Compound	Space group	Case	Method	Remark	Result	measured
purple plague (AuAl2)	Fm-3m	-	PET-OMat-S (machine-learned potential)	without LO-TO splitting	ω_max(Γ) 232 cm-1	-
Hf4CN3	Pm-3m	+0.5% biaxial strain in the (001) plane	r²SCAN	-	theoretical density 13.51 g/cm³; mean distance to the closest neighbouring atom 2.266 Å; minimum first-shell coordination distance d_min of N 2.266 Å; longest N–neighbour distance in the first coordination sphere 2.282 Å; strain component in the direction normal to (001) -0.205 %	-
wurtzite GaAs	P63mc	-	GGA-PBEsol	-	B0 69 GPa	GaAs (cubic, F-43m): bulk modulus 75 GPa
In2VPO8	No. 38	+1.2% biaxial strain parallel to (001)	r²SCAN	-	longest In–neighbour distance in the first coordination sphere 2.283 Å; strain component in the direction normal to (001) -1.073 %	-
SbAsF6	No. 6	strained +5.4% in shear between [100] and [010]	PBE+D3(BJ)	-	mean distance to the closest neighbouring atom 1.879 Å; minimum first-shell coordination distance d_min of F 1.784 Å	-
inverse Heusler Mn2CoSi	No. 216	-	GGA-PBEsol	-	cell volume per atom 10.8 Å³ per atom	-
LaNbSe4	No. 115	-	GGA-PBEsol	-	theoretical density 6.062 g/cm³; mean distance to the closest neighbouring atom 2.751 Å; a 4.603 Å; c lattice constant 7.079 Å; ⟨dNN⟩ (La site, 4-fold coordination) 2.891 Å	-
Ba2GaTaO6	No. 123	under biaxial strain of +2.4% in the (100) plane, other dimensions fixed	r²SCAN	-	E_strain 16.31 meV atom⁻¹; mean in-plane stress σ∥ (positive = tensile) 7.661 GPa	-
InGaP2	P3m1	+1.5% biaxial strain in the (0001) plane	GFN1-xTB (tight binding)	-	cell volume per atom 24.7 Å³ per atom	-
Bi2SeTe2	-	sheet, +2% uniaxial strain in its plane, at right angles to a shortest lattice vector, other dimensions held	r²SCAN	doubtful	valence band maximum below the vacuum level 6.23 eV	-
Fe5B2P	No. 140	+3% biaxial strain parallel to (001)	rev-vdW-DF2	-	DOS within ~0.4 eV of EF 0.987 states/eV per atom; spin polarization near the Fermi level -40.37 %; largest single-site spin moment (m_max) 1.895 μ_B	unstrained Fe5B2P (tetragonal, I4/mcm): ordered moment 1.73 μB (for Fe, magnetization)
tetragonal lead(II) titanate	No. 99	under biaxial strain of -3.6% in the (001) plane, other dimensions fixed	GGA-PBEsol	-	lowest zone-center optical phonon frequency (negative if imaginary) 112.0 cm-1; orientationally averaged electronic relative permittivity εr,∞ 7.462; orientationally averaged refractive index in the long-wavelength limit 2.732; optical birefringence (extraordinary minus ordinary) -0.142	unstrained PbTiO3 (P4mm): electronic permittivity 6.25; unstrained PbTiO3 (tetragonal, P4mm): refractive index 2.75 (at 589 nm)
HfN (hafnium(III) nitride)	No. 225	pressure: 9 GPa	revPBE	-	D(EF) 0.306 states/eV per atom; mean Fermi velocity ⟨vF⟩ 10.77 10⁵ m/s	-
HgZn3S2Se2	No. 156	-	r²SCAN	-	lowest zone-center optical phonon frequency (negative if imaginary) 28.22 cm-1	-
Zr6Fe16GeSi6	No. 225	-	GGA-PBE	-	formation energy -0.53 eV per atom	-
InAlO3	No. 161	-	GGA-PBE	-	elastic stiffness c33 239.6 GPa; elastic stiffness c44 84.00 GPa	-